GeSiN2O [Cm]; GGA-PBEsol; calculated band gap 3.24 eV
copper (Cu), film, in (001) orientation,, about 11 Å thick; GGA-PBE; work function 4.61 eV
ordered Sb<sub>2</sub>S<sub>1.5</sub>Te<sub>1.5</sub>, two-dimensional (2D) nanosheet; GGA-PBEsol (remark: doubtful); ionization energy 5.08 eV
SbAsN<sub>2</sub>, two-dimensional (2D) nanosheet; DFT-LDA (remark: doubtful: it relaxed to a cell whose proportions differ from the given one's by over 8%); ionization energy 5.03 eV
ordered Ge<sub>0.25</sub>Si<sub>0.75</sub>O<sub>2</sub> [Cmmm], neutral O self-interstitial, 24-atom cell, from the pure elements; rSCAN (remark: doubtful: it includes the strain energy of another functional's geometry); formation energy 4.20 eV
α-GeSe [Pnma], sheet, 1 layer; vdW-DF-cx; electron affinity 3.47 eV; vs experiment: GeSe (Pnma): electron affinity 4.27 eV (ionisation energy less the band gap)
TiPtGe<sub>2</sub> (100) surface [Pmn2<sub>1</sub>], 7.4 Å film; GGA-PBEsol; surface energy 1.60 J/m2
chalcopyrite zinc germanium phosphide, neutral vacancy on the Zn sublattice, 32-atom cell, from the pure elements; PET-OMat-S (machine-learned potential); formation energy 2.75 eV
MgSiP2 [Pna21]; PET-OMAD-S (machine-learned potential); volume 20.9 Å³/atom; vs experiment: MgSiP2 (I-42d): volume 20.65 Å³/atom (diffraction)
wolframite indium tantalate (001) surface [P2/c], 10.3 Å film; GGA-PBEsol; electron affinity 4.01 eV
WZ indium phosphide (11-20) surface, 8.4 Å film; HSE06@PBE; electron affinity 3.66 eV; vs experiment: InP (F-43m): electron affinity 4.38 eV (p-type)
α-tin (001) surface, 10.0 Å film, hydrogen-capped; revPBE; calculated smallest direct gap 0.355 eV; vs experiment: bulk Sn (α (gray tin), Fd-3m): band gap 0.0 eV (zero-gap)
pyrite-type platinum diphosphide [Pa-3]; GGA-PBEsol; formation energy -0.79 eV/atom
GaAl<sub>2</sub>Sb<sub>3</sub> (100) surface [Imm2], 4.4 Å film; revPBE+D3; electron affinity 3.36 eV
RhMnS<sub>4</sub> [P2<sub>1</sub>/c]; PET-OMat-S (machine-learned potential); lowest optical phonon at the zone centre (negative if imaginary) 165.6 cm⁻¹
CeNi<sub>2</sub>SiGe [I4mm]; PET-OMat-S (machine-learned potential); shear modulus (Hill average) 50.82 GPa; Young's modulus (Hill average) 133.7 GPa; elastic constant C11 194.8 GPa; elastic constant C12 75.59 GPa; elastic constant C13 91.29 GPa; elastic constant C33 180.3 GPa